Calculated properties

rhombohedral AlCu [R-3m, No. 166] by LAK → volume 13.7 Å^3/atom; vs observed: AlCu (C2/m): volume = 14.03 Å³/atom (diffraction)
CuTe2I, sheet by PET-MAD-S 1.6 (machine-learned potential) → softest optical mode frequency at q = 0 (negative if unstable) 40.95 cm-1
zinc-blende AlP [F-43m, No. 216] by GW (G0W0@PBE) → calculated energy band gap 2.45 eV; vs observed: band gap = 2.45 eV (300 K, indirect)
tetragonal Pt5TlPb [P4/mmm, No. 123] by PET-MAD-S 1.6 (machine-learned potential) → G_Hill 36.41 GPa, Young's modulus E in the Hill approximation 100.8 GPa, second-order elastic constant C11 185.2 GPa, second-order elastic constant C12 130.0 GPa, second-order elastic constant C13 127.6 GPa, second-order elastic constant C33 168.8 GPa
α-SnO, initial structure: P4/nmm by r2SCAN+rVV10 → formation energy per atom -1.45 eV per atom; vs observed: formation enthalpy = -285.8 kJ/mol (298 K, Barin thermochemical tables)
orthorhombic BiPb2NbO6 [Amm2, No. 38] by LDA (remark: doubtful: it includes the strain energy of another functional's geometry) → formation energy per atom -1.90 eV per atom
monoclinic InGaAlAs3 [Cm, No. 8] by PET-OMAD-S+D3(BJ) (machine-learned potential) → formation energy per atom -0.24 eV per atom
rhombohedral Al4HfZrC5 [R3m, No. 160], [11-20] axis strained by +1.5%, remaining dimensions unchanged by MACE-MPA-0 (machine-learned potential) → energy relative to the unstrained structure 2.890 meV/atom, uniaxial normal stress (compression negative) 4.948 GPa
orthorhombic TiTaCu6 [Pmm2, No. 25], sheared by +1.2% between the [100] and [001] axes by PET-MAD-S 1.6 (machine-learned potential) → energy relative to the unstrained structure 0.226 meV/atom, shear stress 0.470 GPa
orthorhombic MgSiN2, lattice parameters set to MnSiN2 values by PBEsol → electron band mass 0.37 m_e
tetragonal FeNi3GaAl3 [P4mm, No. 99] by PET-OMat-S (machine-learned potential) → G_Hill 69.26 GPa, Young's modulus E in the Hill approximation 181.5 GPa, second-order elastic constant C11 208.6 GPa, second-order elastic constant C12 131.8 GPa, second-order elastic constant C13 140.6 GPa, second-order elastic constant C33 193.5 GPa
orthorhombic GeS by rev-vdW-DF2 → volume 20.8 Å^3/atom; vs observed: volume = 20.48 Å³/atom (diffraction)
Hf2ZrS2Se4, ultrathin sheet, +1.5% in-plane uniaxial strain perpendicular to the shortest lattice vector by r2SCAN → softest optical mode frequency at q = 0 (negative if unstable) 53.54 cm-1
cubic V6CoNi [Pm-3, No. 200] by PBE → density of states within about 0.2 eV of the Fermi energy 1.091 states/eV per atom
trigonal NbW2Mo3C6 [P3m1, No. 156], [11-20] axis strained uniaxially by +4.5% by MACE-MPA-0 (machine-learned potential) → energy relative to the unstrained structure 28.51 meV/atom, uniaxial normal stress (compression negative) 19.01 GPa
CaCu5-type YCo5, under biaxial strain of +1.5% in the (0001) plane by PBE → density of states within about 0.2 eV of the Fermi energy 1.552 states/eV per atom, spin polarization around the Fermi energy -78.14 %, maximum site-projected spin moment 1.546 μ_B; vs observed: unstrained YCo5 (CaCu5 type, P6/mmm): ordered moment = 1.72 μB (for Co, 3g site, neutron diffraction)
cubic MnNiAlSn [F-43m, No. 216] by PBEsol (remark: doubtful: it includes the strain energy of another functional's geometry) → formation energy per atom 0.15 eV per atom
tetragonal BaSrHf2O6 [P4/mmm, No. 123] by HSEsol → calculated smallest direct gap 5.403 eV
monoclinic Co4GeSi3 [P2_1, No. 4] by PBEsol → volume 11.6 Å^3/atom
tetragonal Li2Mn2PAs [P4mm, No. 99] by PBEsol → volume 15.0 Å^3/atom
tetragonal GeZrN2 [P4/mmm, No. 123] by PET-OMat-S (machine-learned potential) → formation energy per atom -0.57 eV per atom
tetragonal AuIn [P4/mmm, No. 123], [001] axis strained uniaxially by +2% by PBE (remark: doubtful) → average Fermi velocity 11.29 10⁵ m/s
monoclinic Ru2GeSi [P2_1, No. 4], under 1.5 GPa pressure by PET-OMAD-S (machine-learned potential) → volume 13.4 Å^3/atom
21R-SiC by r2SCAN → calculated energy band gap 2.22 eV; vs observed: band gap = 2.86 eV (21R, 4.2 K, indirect, exciton gap (exciton binding energy not added))
orthorhombic Ge7Si [Pmm2, No. 25], under biaxial strain of +1.5% in the (100) plane by Tersoff (force field) → softest optical mode frequency at q = 0 (negative if unstable) 109.6 cm-1
tetragonal Ba5Ge3H [I4/mcm, No. 140] by PBE+D3(BJ) → softest optical mode frequency at q = 0 (negative if unstable) 22.11 cm-1
orthorhombic InAl5Sb2As4 [Pmm2, No. 25] by PBEsol (remark: doubtful) → directionally averaged hole effective mass (harmonic mean) 0.337 m_e
HfWTi2O8 [Pm], +1% biaxial strain in the (001) plane by SevenNet-0 (machine-learned potential) → energy relative to the unstrained structure 1.513 meV/atom, avg. in-plane stress (+ = tension) 2.105 GPa
orthorhombic TaWRu2 [Pmmm, No. 47] by PBEsol → density of states within about 0.2 eV of the Fermi energy 1.064 states/eV per atom, average Fermi velocity 4.240 10⁵ m/s
triclinic H12CuSnN2O6 [P-1, No. 2], under biaxial strain of +3% in the (100) plane by MS2 (remark: doubtful) → directionally averaged hole effective mass (harmonic mean) 3.370 m_e
rhombohedral GeSi4C5 [R3m, No. 160], lattice parameters set to SnSi4C5 values by PBEsol → electron band mass 0.38 m_e
ScGaO3 [C2/m] by SCAN (remark: doubtful: it includes the strain energy of another functional's geometry) → formation energy per atom -3.02 eV per atom